Computed values

[WC] RhSn2 (Fm-3m), +1% (001) biaxial strain: mean atomic volume = 21 Å³ per atom; vs observed: unstrained RhSn2 (I4/mcm): volume = 19.25 Å³/atom (diffraction)
[r2SCAN+D4] CsK2OI (P4/mmm): mean atomic volume = 33 Å³ per atom
[r2SCAN meta-GGA] RbCdIrBr4Cl2 (C2): mean atomic volume = 33 Å³ per atom
[r2SCAN meta-GGA] tetragonal perovskite PbTiO3: mean atomic volume = 13 Å³ per atom; vs observed: volume = 12.68 Å³/atom (298 K, diffraction)
[DFT-LDA] Rb2CsTeH (P4/mmm): mean atomic volume = 33 Å³ per atom
[r2SCAN meta-GGA] Pb2Sn2SeSTe2 (Pm): mean atomic volume = 31 Å³ per atom
[rVV10] Ba2ICl3 (Cm): mean atomic volume = 35 Å³ per atom
[DFT (PBEsol)] MgHgSe2 (P-4m2), +3.6% (001) biaxial strain: mean atomic volume = 28 Å³ per atom
[optB88-vdW] Ti3S3Se2Te (Cm): mean atomic volume = 22 Å³ per atom
[SevenNet-l3i5 (machine-learned potential)] HfRh2Ni (P4/mmm): mean atomic volume = 15 Å³ per atom
[HSE06 hybrid DFT] In5P2AsSb2 (R3m): mean atomic volume = 30 Å³ per atom
[PBEsol+D3(BJ)] Ga2AlNP2 (I-4m2), uniaxially strained by -1.5% along [001]: mean atomic volume = 16 Å³ per atom